Q: What does DFT (r2SCAN) give for monoclinic Y3U2Ru4 [#12]?
A: The shear modulus of elasticity is 47 GPa and the Young's modulus E is 123 GPa.

Task: estimate the r2SCAN+U with the gap of HSE06, with independent particles result for rhombohedral SrNi4O8 [#166] (gap: HSE06, wavelength: 341, period: 93, width: 28, height: 140).
Answer: real part of the film's complex refractive index at 341 nm 3.25 and imaginary part of the film's refractive index at 341 nm 1.12

Task: estimate the hybrid DFT (HSE06) result for tetragonal Pb9TiO11 [#75].
Answer: calculated bandgap 2.4 eV

Task: estimate the HSE06+D3 result for orthorhombic diphosphorus trisulfide [#62].
Answer: calculated bandgap 1.2 eV

Task: estimate the DD-RSH-CAM with spin-orbit coupling result for K2NiF4-type Ba2ZrO4.
Answer: calculated DD-RSH-CAM direct–fundamental gap difference Eg,dir − Eg 0.20 eV

Task: estimate the r2SCAN+rVV10 result for tetragonal ThSbTe [#129].
Answer: calculated bandgap 0.0 eV

Task: estimate the hybrid DFT (HSE06) result for tetragonal Li2GaAlTe4 [#82].
Answer: E_f -0.8 eV per atom

Task: estimate the perturbation theory (r2SCAN) result for orthorhombic CaLu2O4 [#62].
Answer: ε∞ (AMSET input) 4.0

Q: What does G0W0 from r2SCAN (with r2SCAN's spin-orbit coupling added) give for monoclinic AgMgGaSe3 [#8]?
A: The calculated lowest direct G₀W₀ quasiparticle gap including SOC is 1.63 eV and the calculated Eg,dir − Eg (G0W0+SOC) is 0.04 eV.

Q: What does DFT-PBEsol give for Li2AuSn [F-43m]?
A: The density ρ is 8.20 g/cm³ and the Fermi-level density of states is 0.25 per eV per atom.

Task: estimate the r2SCAN, without spin-orbit coupling, over all directions result for cubic holmium tin oxide [#227].
Answer: effective mass of electrons 0.36 m_e

Task: estimate the the Bethe-Salpeter equation for an X-ray absorption spectrum (on r2SCAN's bands) result for rhombohedral ZnNiF6 [#148].
Answer: F K-edge XANES first-peak cross section (BSE) 1.75 Mb

Q: What does vdW-DF3-opt2 give for CuAsTe [Pnma]?
A: The magnetic moment per atom is 0.0 μB per atom.

Task: estimate the DFT (r2SCAN) result for 1T-titanium(IV) selenide.
Answer: calculated bandgap 0.0 eV
Experimentally, TiSe2 (P-3m1) has a band gap of 0.08 eV (1T, normal (undistorted) phase, single crystal, ARPES).

Task: estimate the hybrid DFT (HSE06) result for orthorhombic BiMoO4 [#63].
Answer: E_f -1.6 eV per atom

Task: estimate the DFT (r2SCAN) result for orthorhombic ScGaO3 [#62] (temperature: 300).
Answer: maximum directional lattice thermal conductivity at room temperature from the Boltzmann transport equation with r2SCAN 5.47 W/m·K, Tr(κL)/3 of the isotopically pure material at room temperature (BTE, r2SCAN functional) 5.02 W/m·K, four-phonon scattering rate of heat-carrying phonons normalized to their total rate at room temperature (Boltzmann equation, r2SCAN functional) 9.8 %, Λ50 at room temperature (phonon BTE, r2SCAN) 19.0 nm, κL along a at room temperature (BTE, r2SCAN) 5.47 W/m·K and lattice thermal conductivity along the b axis at room temperature (BTE, r2SCAN) 4.70 W/m·K